DFT results

Formula  Symmetry  System  Method  Remark  Net magnetic moment [μB/atom]  observed
FePdAs  P-62m  -  RPBE  -  0.91  -
Fe2AsSb  Amm2  +3% biaxial (001) strain at constant perpendicular cell length  GGA-PBEsol  -  0.64  -
Cr3Se4  C2/m  -  GGA-PBE  -  1.43  -
NbVCo3Cu3  P-4m2  -  GGA-PBE  -  0.20  -
MgCdCu2O4  Pm  ordering with Pm symmetry, 62% of pairs unlike  HSEsol  -  0.25  -
Hf3V2S10  P-3m1  on the lattice of Hf3V2Se10  DFT-LDA  -  0.14  -
full-Heusler Co2FeAl  -  [001] axis strained uniaxially by +1%  PBE+rVV10L  -  1.25  unstrained Co2FeAl (Fm-3m): saturation moment per atom 1.175 μB (polycrystal, 10 K, M-H loop)
Mn3PtCu2Sb3  P3m1  -  GGA-PBEsol  -  1.43  -
HFeO2  P-1  pressure: 6 GPa  MS2  -  0.00  -
Fe2Se3O9  P63/m  [0001] axis strained uniaxially by +1.5%  GGA-PBEsol  not the ground state  0.71  -
Li3MnFe2O6  C2/m  -  PBE+U  -  0.00  -
orthorhombic GdScO3  -  biaxially strained by +1% in the (001) plane  GGA-PBE  -  1.40  -
MnVP2  P-3m1  -  revPBE  -  0.43  -
NiAs-type CrSb  P63/mmc  pressure: 10 GPa  DFT-LDA  -  1.04  -
MnFePtPd  P4mm  lattice fixed to that of MnFePtNi  GGA-PBE  -  0.00  -
Zr2CoRuNi2Si4  C222  -  GGA-PBE  -  0.06  -
CrReCo2P2  Pmn21  -  DFT-LDA  -  0.35  -
AgCuCr3O7  Fmmm  -  r²SCAN  -  0.50  -
Fe2CoNiB4  Pm  -  r2SCAN+rVV10  doubtful  0.19  -
Tl2AuNiSn2  Pna21  -  GGA-PBE  -  0.00  -
Sr2RuSnO6  P4/mmm  -  GGA-PBEsol  -  0.00  -
CdMnS2  I-42d  -  GGA-PBE  -  0.00  -
Cd2MnO4  Fmmm  -  revPBE  -  0.00  -
CrF2  P21/c  +2.4% biaxial (100) strain at constant perpendicular cell length  PBEsol+U  -  1.33  -
LaMn4Sn2  I4/mcm  -  GGA-PBE  -  0.97  -
RuCo3Si4  R3  biaxially strained by +2% in the (0001) plane  GGA-PBEsol  -  0.10  -
MnNiF4  Cmmm  [100] axis strained uniaxially by -1.6%  PBE+U  -  0.50  -
Mn2HfTiO6  R3  -  PBE0  -  0.00  -
NiFe  P4/nmm  +2% biaxial (110) strain at constant perpendicular cell length  GGA-PBE  -  1.63  unstrained NiFe (alloy, Fm-3m): saturation moment per atom 1.64 μB (magnetic induction)
TiW3CN3  P3m1  -  GGA-PBE  doubtful  0.07  -
Li2WFe3O8  Cc  -  r²SCAN  -  0.29  -
NaTiNBr  R3m  biaxially strained by -1.5% in the (0001) plane  optB86b-vdW  -  0.24  -